Computed values

| Formula | Symmetry | Case | expt. | Functional | Remark | Result |
|---|---|---|---|---|---|---|
| GaAl2N2Sb | P21 | - | - | PBEsol | - | reciprocal of the direction-averaged inverse hole effective mass 0.389 m_0; polycrystalline shear modulus in the Voigt-Reuss-Hill approximation 61.57 GPa; isotropic Young's modulus in the Voigt–Reuss–Hill (VRH) scheme 158.6 GPa; Voigt-Reuss-Hill Poisson ratio ν_VRH 0.288; vL (polycrystal) 6.367 km/s |
| Co3Ag2Cu3 | P3m1 | - | - | HSE06 | - | calculated energy gap 0.00 eV |
| hexagonal HfNbC2 | No. 187 | - | - | r2SCAN | - | atomic volume 13.9 Å3/atom |
| Ga3AlN3As | Pm | - | - | PBEsol | - | density of states within about 0.2 eV of the Fermi energy 0.062 states/eV per atom |
| Hf3TaS6TeSe | Cm | - | - | HSE06+D3(BJ) | - | formation energy per atom -1.52 eV/atom |
| cubic Ti3Cu | No. 225 | - | Ti3Cu (P4/mmm): volume 15.53 Å³/atom (diffraction) | MACE-MPA-0 (machine-learned potential) | - | atomic volume 15.7 Å3/atom |
| rhombohedral SrCaC2O6 | No. 148 | - | - | PBEsol | - | K0 74 GPa |
| orthorhombic FeSeS | No. 31 | applied [010]–[001] shear of +0.75% | - | PET-OMat-S (machine-learned potential) | - | orientation-averaged phonon thermal conductivity at room temperature 24.06 W/(m·K); lattice thermal conductivity (κxx + κyy + κzz)/3 at room temperature with one isotope per element 26.69 W/(m·K) |
| rhombohedral Ga3In2As4Sb | No. 160 | - | - | PBEsol | doubtful | κL,c(300 K) 3.358 W/(m·K) |
| tetragonal Fr2RbBiH2F4 | No. 139 | - | - | r2SCAN+D3(BJ) | - | formation energy per atom -1.87 eV/atom |
| BaCaLaNbO6 | Cm | - | - | r2SCAN | doubtful: the cell and its end members may not have kept one structure | energy of mixing ΔE_mix (reference states: Ba2LaNbO6 and Ca2LaNbO6, both in space group C2/m) 15.46 meV/atom |
| Li3TaS3Te | R3m | - | - | SevenNet-0 (machine-learned potential) | - | formation energy per atom -1.04 eV/atom |
| rhombohedral AlGaN2 | No. 160 | -0.8% isotropic strain within the (0001) plane | - | M06-HF | doubtful: the k-points may have missed a band edge, or a crossing of bands | calculated energy gap 10.20 eV |
| orthorhombic Y2SSe2 | No. 71 | -3% isotropic strain within the (100) plane | - | PET-OMAD-S (machine-learned potential) | - | atomic volume 25.4 Å3/atom |
| tetragonal LaMnSi | No. 129 | - | - | r2SCAN | doubtful: it relaxed to a cell whose proportions differ from the given one's by over 8% | formation energy per atom -0.57 eV/atom |
| alpha-NaAlO2 | R-3m | - | - | LAK | - | median photon energy of the optical transitions 13.59 eV |